DFT results

DFT-PBEsol gives orthorhombic Sc<sub>2</sub>AlN<sub>3</sub> [Immm] a calculated band gap E<sub>g</sub> of 0.43 eV. MACE-MPA-0 (machine-learned potential) gives orthorhombic ScGaB<sub>2</sub>N<sub>4</sub> [Amm2] (remark: without LO-TO splitting) a highest-frequency Γ mode without LO–TO splitting of 824 cm⁻¹. DFT (LDA) gives tetragonal Hf<sub>2</sub>SnSiO<sub>8</sub> [I-4m2] a lowest optical-branch frequency at the BZ center (negative for an imaginary mode) of 58.50 cm⁻¹, a one-third of the trace of the high-frequency dielectric tensor of 4.328, a n<sub>avg</sub> (long-wavelength limit, mean over directions) of 2.080 and a n<sub>e</sub> − n<sub>o</sub> of 0.129. DFT-PBEsol gives cubic indium monotelluride [Pm-3m] a formation energy of -0.10 eV atom⁻¹. Experiment gives InTe (I4/mcm) a formation enthalpy of -71.2 kJ/mol (298.15 K, direct synthesis in a calorimetric bomb). DFT-PBEsol predicts that Ga3AlP3Sb [P3m1] has a C<sub>44</sub> of 32.18 GPa, a Poisson's ratio (Hill) of 0.284, a Vickers hardness predicted by an empirical model of 5.446 GPa, a polycrystalline longitudinal sound velocity of 5.323 km s⁻¹, a polycrystalline transverse sound velocity of 2.925 km s⁻¹ and a θ<sub>D</sub> from the mean sound velocity of 345.4 K. DFT-PBE gives tetragonal tin dioxide [P4<sub>2</sub>/nmc] a calculated lowest direct bandgap of 1.081 eV. In experiments on SnO2 (rutile, P42/mnm), the band gap is 3.7 eV (0 K). MACE-MPA-0 (machine-learned potential) predicts that monoclinic Pt<sub>2</sub>PdNiSi<sub>4</sub> [Pm] (-2% equibiaxial strain in (100)) has an energy difference ΔE with respect to the unstrained lattice of 9.168 meV per atom and an avg. in-plane stress (+ = tension) of -5.202 GPa. SevenNet-l3i5 (machine-learned potential) predicts that rhombohedral ordered Hg<sub>0.5</sub>Cd<sub>0.5</sub>O [R3m] has a volume per atom of 17.9 Å³/atom. In the lab, Hg0.5Cd0.5O (C2/m) shows a volume of 15.04 Å³/atom (diffraction). DFT-PBEsol predicts that trigonal RhCo<sub>4</sub>Ni [P3m1] (+0.75% [1-100] uniaxial strain) has a calculated band gap E<sub>g</sub> of 0.00 eV. DFT-PBEsol predicts that tetragonal NaKNiF<sub>4</sub> [I4mm] (+2.4% equibiaxial strain in (001)) has a volume per atom of 14.3 Å³/atom. DFT-PBEsol gives LuTaO4 [Cmmm] a calculated band gap E<sub>g</sub> of 2.66 eV. DFT-r2SCAN gives ferroelectric lithium tantalate (-1.5% [11-20] uniaxial strain) a lowest optical-branch frequency at the BZ center (negative for an imaginary mode) of 146.6 cm⁻¹.